compound	space group	case	experiment	method	remark	result
ScSbSe<sub>2</sub>Te	P1	-	-	ωB97X	-	computed widest gap near the Fermi level 5.522 eV; computed gap between filled and empty levels 5.522 eV
VTi<sub>3</sub>O<sub>8</sub>	P2/m	N<sub>O</sub> (site 4 of 4), 1 in 32	-	M06-SX	-	computed widest gap near the Fermi level 3.182 eV; computed gap between filled and empty levels 3.182 eV; net spin moment of the cell 3 μB; largest spin moment on one atom 1.046 μB
scheelite lutetium orthovanadate	-	Dy<sub>Lu</sub>, 25% Dy	undoped LuVO4 (I41/amd): band gap 3.8 eV (single crystal)	HSE12s	doubtful	computed widest gap near the Fermi level 4.474 eV; computed gap between filled and empty levels 4.474 eV
Cd2Zn2S3Se	P2	Sb substituting for Se, 1 in 4	-	DFT-LDA	doubtful: the moment doesn't fit the electron count, so bands are partly filled on this k-mesh	computed widest gap near the Fermi level 0.397 eV; computed gap between filled and empty levels 0.000 eV
Zn<sub>3</sub>BeTe<sub>4</sub>	P3m1	Cl<sub>Te</sub> (site 3 of 4), 1 in 16	-	r2SCANh	-	computed widest gap near the Fermi level 1.373 eV; computed gap between filled and empty levels 0.000 eV
MoInO<sub>4</sub>F	C2/m	P<sub>O</sub> (site 3 of 3), 1 in 16	-	r2SCANh	-	computed widest gap near the Fermi level 2.188 eV; computed gap between filled and empty levels 2.188 eV; net spin moment of the cell 1 μB; largest spin moment on one atom 0.355 μB
Te<sub>2</sub>SeO<sub>7</sub>	-	ultrathin sheet	-	HSE06 hybrid DFT	-	computed widest gap near the Fermi level 4.534 eV; computed gap between filled and empty levels 4.534 eV
CuCNS	P63mc	Re substituting for Cu, 1 in 8	undoped CuCNS (P63mc): band gap 3.6 eV	HSE06 hybrid DFT	-	computed widest gap near the Fermi level 1.490 eV; computed gap between filled and empty levels 1.490 eV
RbP2H3O6	P-1	Se substituting for P (site 2 of 2), 1 in 4	-	r2SCAN meta-GGA	-	computed widest gap near the Fermi level 2.117 eV; computed gap between filled and empty levels 2.117 eV
potassium cyanide (KCN)	Pmmn	S<sub>N</sub>, 1 in 8	-	v2-sregTM	-	computed widest gap near the Fermi level 2.863 eV; computed gap between filled and empty levels 0.582 eV
LuLiRb<sub>2</sub>Cl<sub>6</sub>	Fm-3m	Se<sub>Cl</sub>, 8.33% Se	-	DD-r2SCANH	doubtful: the cells may be in different spin or electronic states, so their differences needn't come from the stated change	computed widest gap near the Fermi level 3.107 eV
V<sub>2</sub>CaO<sub>5</sub>	Pmmn	Sc<sub>V</sub>, 1 in 8	-	DSH	doubtful: the result may owe much to the strain of another method's geometry	computed widest gap near the Fermi level 2.703 eV; computed gap between filled and empty levels 2.703 eV
Y3O4Br	Cmcm	S substituting for Br, 1 in 4	-	RS-DDH	-	computed widest gap near the Fermi level 3.570 eV; computed gap between filled and empty levels 2.742 eV; net spin moment of the cell 1 μB; largest spin moment on one atom 0.813 μB
Bi<sub>2</sub>AuK<sub>5</sub>	R-3m	K<sub>Au</sub><sup>×</sup>, 32-atom cell	-	B1WC	doubtful	computed widest gap near the Fermi level 0.958 eV; computed gap between filled and empty levels 0.958 eV
high-pressure clinoenstatite (magnesium metasilicate)	-	Bi<sub>Si</sub>, 1 in 8	undoped MgSiO3 (enstatite, Pbca): band gap 8.8 eV (300 K, normal-incidence specular reflectance)	DD-RSH-CAM	doubtful	computed widest gap near the Fermi level 3.950 eV
ordered CdSiP<sub>1.5</sub>As<sub>0.5</sub>	C2	Sn<sub>Si</sub>, 12.5% Sn	-	HSE06 hybrid DFT	-	computed widest gap near the Fermi level 1.929 eV; computed gap between filled and empty levels 1.929 eV